Simulation summary

Hf2MoWO10 (Cm), neutral Hf vacancy (site 1 of 2), 28-atom cell, from the pure elements by PBEsol → formation enthalpy 13.6 eV
MgCd2Zn2Te5 (Imm2, no. 44) by SevenNet-l3i5 (machine-learned potential) (remark: without LO-TO splitting) → highest phonon wavenumber at q = 0 (without LO–TO splitting) 247 cm-1
HfMoC (P3m1, no. 156), O(C), site fraction 1/9 by RPBE (remark: doubtful: it includes the strain energy of another functional's geometry) → substitutional energy -1.9 eV
CdZn2O3 (P3m1, no. 156), V(O)⁰ (site 3 of 6), 36-atom host supercell by PBEsol → average outward movement of the atoms coordinating the defect site -0.241 Å, maximum displacement of a host atom from its unrelaxed position 0.302 Å
TiNbFe4 (P63mc, no. 186) by rSCAN (remark: doubtful: it includes the strain energy of another functional's geometry) → E_form 0.0 eV per atom
Cd2SeTe (R3m), neutral Se vacancy, 28-atom cell by PBE0@PBE → calculated width of the largest electronic gap close to EF 2.188 eV, calculated energy gap between occupied and unoccupied states 2.188 eV
HfMoP2(010) slab (Imm2, no. 44), 5.1 Å thick layer by PBEsol → work function 4.4 eV
SnSi3CGe3 (P3m1, no. 156) by PBEsol → D(E) averaged from about 0.4 eV below to about 0.4 eV above EF 0.077 states/eV per atom
Ga2Al2C3(11-20) slab (R-3m, no. 166), 8.4 Å thick layer by PBE → electron affinity 3.9 eV
Sb2Se3, sheet by SCAN → electron affinity 4.5 eV
Ba2GeSe2Te2 (P21/m), Bi substituting for Te (site 2 of 2), 1 in 8 by PBEsol → net spin magnetic moment per cell 1 μ_B, largest local magnetic moment (spin contribution) 0.216 μ_B
orthorhombic GeS (Pnma), sheet, 5 layers by rVV10 → electron affinity 3.7 eV [experiment: GeS (Pnma): electron affinity 4.11 eV (photoemission ionisation energy minus band gap)]
CdSb-type ZnSb(010) slab, 11.5 Å thick layer by PBEsol → electron affinity 4.1 eV
InS, sheet by PBE → calculated energy gap 2.1 eV
NbMoGe2Si2 (P1, no. 1) by PBE → volume 15 A^3/atom
Mo3ReS8, 2D slab by PBE → E_form -0.7 eV per atom
Ge3SSeTe(010) slab (Cm, no. 8), 6.0 Å thick layer by RPBE → valence band maximum below the vacuum level 5.0 eV
HfTa2Si6(001) slab (C222, no. 21), 19.9 Å thick layer by PET-OMAD-S (machine-learned potential) → surface energy per unit area 2.3 J m-2
Cs2SnBr2I4(110) slab (Imm2, no. 44), 6.9 Å thick layer by MACE-MPA-0 (machine-learned potential) → surface energy per unit area 0.0 J m-2
ZrTi3O8 (Cm, no. 8) by PBEsol → a-axis lattice constant 10.57 Å, b lattice parameter 3.837 Å, c-axis lattice parameter 7.649 Å
Si2CGe (P3m1), (11-20) surface, 5.2 Å film by PW91 (remark: doubtful: it includes the strain energy of another functional's geometry) → surface energy per unit area 0.6 J m-2
SnWS3Se (P3m1, no. 156), Bi(Se), doped at 1 in 4, biaxially strained by -1% in the (0001) plane by PBE+D3(BJ) → substitutional energy 2.0 eV
Mo4S4Se3Te (P3m1, no. 156), In(Mo) (site 1 of 4), site fraction 1/12 by PET-OMat-S+D3(BJ) (machine-learned potential) → substitutional energy 3.5 eV
SnPbZrTiO6 (Imm2, no. 44) by r2SCAN (remark: doubtful) → me* 0.98 m₀